{"formula": "TiMoGeB₂", "sg": "No. 156", "xc": "r²SCAN", "formation energy per atom [eV/atom]": -0.63}
{"formula": "ErRu3C", "sg": "Pm-3m", "xc": "r²SCAN", "formation energy per atom [eV/atom]": -0.30}
{"formula": "Li₅NBr₂", "sg": "No. 71", "xc": "r²SCAN", "formation energy per atom [eV/atom]": -1.12}
{"formula": "Na3YF6", "sg": "Pc", "xc": "r²SCAN", "formation energy per atom [eV/atom]": -3.53}
{"formula": "LiPt₂Cd", "sg": "No. 225", "xc": "r²SCAN", "formation energy per atom [eV/atom]": -0.41}
{"formula": "In₂TiO₅", "sg": "No. 44", "xc": "optB86b-vdW", "formation energy per atom [eV/atom]": -2.22}
{"formula": "Ag2Te", "sg": "Pbcm", "measured": "Ag2Te (P21/c): formation enthalpy = -0.129 eV per atom", "xc": "HSE", "formation energy per atom [eV/atom]": -0.15}
{"formula": "BaSrHfZrO₆", "sg": "No. 99", "xc": "r2SCAN+rVV10", "formation energy per atom [eV/atom]": -3.67}
{"formula": "CaIn₂Se₄", "sg": "No. 166", "xc": "r2SCAN+rVV10", "formation energy per atom [eV/atom]": -1.10}
{"formula": "TaSiSb", "sg": "No. 129", "xc": "r²SCAN", "formation energy per atom [eV/atom]": -0.31}
{"formula": "Ca₂HgAl₂", "sg": "No. 139", "xc": "GGA-PBEsol", "formation energy per atom [eV/atom]": -0.17}
{"formula": "Na2CaO2", "sg": "P-3m1", "xc": "HSE06+D3", "formation energy per atom [eV/atom]": -2.05}
{"formula": "TiTaH₄", "sg": "No. 59", "xc": "r²SCAN", "formation energy per atom [eV/atom]": -0.35}
{"formula": "ThPtBe", "sg": "P213", "xc": "r²SCAN", "formation energy per atom [eV/atom]": -0.77}
{"formula": "LuYBi₂O₆", "sg": "No. 146", "xc": "r²SCAN", "formation energy per atom [eV/atom]": -2.53}
{"formula": "CaTc₂Si₂C", "sg": "No. 123", "xc": "GGA-PBE", "formation energy per atom [eV/atom]": -0.35}
{"formula": "KAgO₂", "sg": "No. 63", "xc": "r2SCAN+rVV10", "formation energy per atom [eV/atom]": -0.80}
{"formula": "1T-SnSeS", "xc": "r2SCAN+rVV10", "formation energy per atom [eV/atom]": -0.47}
{"formula": "CaSn", "sg": "No. 65", "measured": "CaSn (Cmcm): formation enthalpy = -38 kcal/mol (298 K)", "xc": "GGA-PBEsol", "formation energy per atom [eV/atom]": -0.68}
{"formula": "K₂TaNbO₆", "sg": "No. 8", "xc": "r²SCAN", "formation energy per atom [eV/atom]": -2.85}
{"formula": "ZrGe₂", "sg": "No. 63", "xc": "r²SCAN", "formation energy per atom [eV/atom]": -0.63}
{"formula": "Cs₄UO₅", "sg": "No. 87", "xc": "r²SCAN", "formation energy per atom [eV/atom]": -2.41}
{"formula": "LiPdCu₆", "sg": "No. 123", "xc": "r²SCAN", "formation energy per atom [eV/atom]": -0.10}
{"formula": "PdPt₃", "sg": "No. 221", "xc": "r²SCAN", "formation energy per atom [eV/atom]": -0.03}